* CsHN₂Si (space group Pca2₁): r²SCAN+rVV10 average volume per atom 14.4 Å3/atom
* BrO₂PbSb (space group I4mm): rev-vdW-DF2 average volume per atom 19.8 Å3/atom
* YNiSi (space group Pnma): r²SCAN average volume per atom 17.0 Å3/atom
* Ba₂LaO₆Sb (space group R3̄): r²SCAN average volume per atom 16.2 Å3/atom
* CsLi4Pt8 (space group P-6m2): PBE average volume per atom 20.8 Å3/atom
* BiLiSc (space group P6₃/mmc): PBE average volume per atom 21.4 Å3/atom
* La₂O₂PdSe₂ (space group Immm): optB86b-vdW average volume per atom 20.4 Å3/atom
* HfS2 (space group P63/mmc): r²SCAN+rVV10 average volume per atom 22.3 Å3/atom
* BiCl₆Cs₂K (space group P2₁/c): r²SCAN+rVV10 average volume per atom 34.6 Å3/atom
* EuPtSi (space group P2₁3): r²SCAN average volume per atom 22.1 Å3/atom
* CuK₂P (space group Cmcm): r²SCAN+rVV10 average volume per atom 25.4 Å3/atom
* Al₂SrTe₄ (space group I422): r²SCAN+rVV10 average volume per atom 33.0 Å3/atom
* L21 Pd₂SnY: r²SCAN+rVV10 average volume per atom 19.0 Å3/atom [measured: volume 18.96 Å³/atom (diffraction)]
* C₂MnN₂ (space group C2/m): r²SCAN+rVV10 average volume per atom 14.3 Å3/atom
* CuSe₂Y (space group P3m1): r²SCAN average volume per atom 23.1 Å3/atom
* V3Pt (space group Pm-3m): PBE average volume per atom 14.0 Å3/atom [measured: volume 15.04 Å³/atom (diffraction)]
* GeNbSb (space group P4/nmm): r²SCAN average volume per atom 19.1 Å3/atom
* LaCu2P2 (space group I4/mmm): PBEsol average volume per atom 16.4 Å3/atom
* Li₂MgPb (space group F4̄3m): r²SCAN average volume per atom 20.2 Å3/atom [measured: Li2MgPb (Fm-3m): volume 19.49 Å³/atom (diffraction)]
* BiCa₂O₆Tl (space group R3): r²SCAN average volume per atom 14.3 Å3/atom
* BaBr₂O₃ (space group Cmc2₁): r²SCAN average volume per atom 25.1 Å3/atom
* BiF₆Rb (space group R3̄): r²SCAN+rVV10 average volume per atom 15.9 Å3/atom [measured: volume 16.93 Å³/atom (diffraction)]
* NbO₅P (space group P4/n): r²SCAN average volume per atom 12.1 Å3/atom [measured: volume 11.97 Å³/atom (298 K, diffraction)]
* CsInO₆Zr₂ (space group P1̄): r²SCAN+rVV10 average volume per atom 17.0 Å3/atom